Computed values

r2SCAN meta-GGA gives Ti$_{5}$Al$_{2}$C$_{3}$ MAX phase a lattice constant a of 3.064 Å and a c lattice constant of 48.52 Å. As measured, it has a = 3.064, c = 48.23 Å (powder, X-ray diffraction). v2-sregTM predicts that the (110) surface of Ba8ZnGa2 (C2/m) (11.0 Å film) has a density of states within about 0.2 eV of the Fermi energy of 1.175 states/eV per atom. r2SCAN meta-GGA gives a neutral missing Co atom (v$_{\mathrm{Co}}$) (next to 8 Co, 2 Nb, 1 Ta and 1 W) in TaNbW$_{2}$Co$_{12}$ (P3m1) (48-atom cell, from the pure elements) (remark: doubtful: the cells may be in different spin or electronic states, so their differences needn't come from the stated change) an E$_{form}$ of 0.26 eV. PET-OMAD-S (machine-learned potential) predicts that the (100) surface of Pd$_{2}$ZnIn$_{2}$ (P4/mbm) (6.9 Å film) has a surface energy γ of 1.38 J/m². DFT (PBEsol) gives In-site Pb (Pb$_{\mathrm{In}}$) in AgCd$_{2}$InS$_{4}$ (I$\bar{4}$2m) (1 in 5) a substitution energy of 1.38 eV. r2SCAN meta-GGA gives the (010) surface of Ag$_{2}$SnSSe$_{2}$ (Cmc2$_{1}$) (3.6 Å film) an ionisation energy of 5.36 eV. HSE06 hybrid DFT gives W2IrPt (P4/mmm) (remark: doubtful: it includes the strain energy of another functional's geometry) a heat of formation of -0.27 eV per atom. r²SCAN+D3(BJ) predicts that Hf$_{3}$ZrTaS$_{6}$Se$_{4}$ (Cm) has a heat of formation of -1.61 eV per atom. DFT (PBEsol) predicts that TaNbNi$_{2}$Pt$_{2}$ (Pmm2) has an atomic volume of 14.2 Å³/atom. SCAN gives Ni substituting for Al (11-fold site) in Cu2Al3 (P-3m1) (1 in 18) a density of states within about 0.4 eV of the Fermi energy of 0.234 states/eV per atom. TM predicts that the (100) surface of MgHg2Te3 (Cmc21) (20.6 Å film) (remark: doubtful: it includes the strain energy of another functional's geometry) has a surface energy γ of 0.15 J/m². HSE06 hybrid DFT predicts that Sc$_{2}$ZrCo$_{3}$ (P4/mmm) has a density of states within about 0.2 eV of the Fermi energy of 0.323 states/eV per atom, a spin polarisation near the Fermi level of 27.79 % and a maximum local spin moment of 1.490 Bohr magnetons. HSE06 hybrid DFT predicts that Rb$_{2}$Cu$_{2}$Mn$_{2}$TeS$_{3}$ (C2) (remark: not the ground state) has a heat of formation of -0.95 eV per atom. r2SCAN meta-GGA gives the (10$\bar{1}$1) surface of Li$_{2}$BaCd$_{2}$Ge$_{2}$ (R$\bar{3}$m) (11.7 Å film) a calculated bandgap energy of 0.00 eV. PBEsol+DMFT gives the (10$\bar{1}$1) surface of Co$_{2}$Sb$_{3}$ (R$\bar{3}$c) (5.2 Å film) a calculated bandgap energy of 0.00 eV. MACE-MPA-0 (machine-learned potential) gives PbAl$_{2}$SnO$_{6}$ (Amm2) a heat of formation of -2.17 eV per atom. HSE06 hybrid DFT gives the (100) surface of CaLa$_{2}$Ni$_{2}$ (Cmmm) (8.3 Å film) a density of states within about 0.2 eV of the Fermi energy of 0.709 states/eV per atom. BLYP predicts that a (110)-oriented film of NbRhAl$_{2}$ (about 8 Å thick (on the ordered crystal's own axes), with Co for the outermost Al) has a calculated bandgap energy of 0.00 eV. MS-PBEl gives Ba-site Sc (Sc$_{\mathrm{Ba}}$) in Ba$_{2}$Nb$_{5}$O$_{9}$ (P4/mmm) (1 in 4) a density of states within about 0.4 eV of the Fermi energy of 0.205 states/eV per atom. MGGAC gives the (010) surface of Ga2AlAsSe3 (Cm) (3.9 Å film) an ionisation energy of 6.66 eV. DFT (PBEsol) gives the (001) surface of Hf$_{5}$NbRu$_{6}$ (Immm) (13.6 Å film) a surface energy γ of 2.33 J/m². DFT (PBEsol) predicts that a (110) film of TiVCoAl (about 8 Å thick, with Ga for the outermost Al) has a calculated bandgap energy of 0.00 eV. r²SCAN+SOC gives a neutral Rh vacancy (site 2 of 5) in WRh5 (Amm2) (36-atom cell, W-rich) (remark: doubtful: it includes the strain energy of another functional's geometry) an E$_{form}$ of 1.78 eV. BEEF-vdW predicts that a (001)-oriented film of NiAu$_{2}$ (about 13 Å thick, with Ag for the outermost Au) has a work function of 4.35 eV. DFT (PBEsol) gives Sc3AuIn2 (P4/mmm) a density of states within about 0.2 eV of the Fermi energy of 0.821 states/eV per atom. r2SCAN meta-GGA predicts that the (101) surface of Ba$_{9}$In$_{4}$ (I4/m) (5.4 Å film) has an average nearest-neighbor distance of 3.610 Å, a slab thickness between the outermost nuclei of 3.924 Å and a separation of the closest pair of atoms of 3.576 Å. DFT-LDA gives the (111) surface of Fe$_{3}$As (Pm$\bar{3}$m) (6.2 Å film) a density of states within about 0.2 eV of the Fermi energy of 1.046 states/eV per atom, a spin polarisation near the Fermi level of -27.03 %, a maximum local spin moment of 2.025 Bohr magnetons, a magnetocrystalline anisotropy energy E$_{MCA}$ (positive favors an easy axis) of 0.079 meV/atom, an areal magnetocrystalline anisotropy energy density of the film (easy axis positive) of 0.714 mJ/m² and a μ$_{orb}$ of the most magnetic element of 0.049 Bohr magnetons. r2SCAN meta-GGA gives a neutral missing Sb atom (v$_{\mathrm{Sb}}$) (5-fold site) in La$_{2}$Pd$_{4}$AgSb$_{3}$ (P$\bar{4}$m2) (30-atom cell, from the pure elements) an E$_{form}$ of 2.34 eV. HSE06 hybrid DFT predicts that the (0001) surface of CuZnAs (P$\bar{3}$m1) (21.6 Å film) has a work function of 5.35 eV. r2SCAN meta-GGA gives Ag$_{2}$CuIn$_{4}$ (C2/m) an atomic volume of 21.1 Å³/atom. DFT-LDA gives a two-dimensional (2D) nanosheet of Ta$_{2}$S (P4/nmm) (1 layer) (remark: doubtful) a work function of 4.08 eV. SevenNet-0 (machine-learned potential) gives Sc$_{6}$SiTe$_{5}$ (C2/m) a lowest zone-center optical phonon frequency (negative if imaginary) of 12.01 cm⁻¹.